Simulation summary

According to DFT (PBEsol), HfZr₂Se₆ (space group I4/mmm) has a V/N of 22.9 Å^3/atom.
According to r2SCAN meta-GGA, B1 germanium carbide has a V/N of 10.3 Å^3/atom.
In experiments on Ni3B (Pnma) at ambient pressure, the volume is 9.48 Å³/atom (293 K, diffraction). According to optB88-vdW, trinickel boride (Ni₃B) (space group Pnma) (under 6 GPa pressure) has a V/N of 9.2 Å^3/atom.
In the lab, Fe (Im-3m) shows a volume of 11.77 Å³/atom (300 K, diffraction). According to DFT (PBE), iron (Fe) (space group I4/mmm) has a V/N of 10.8 Å^3/atom.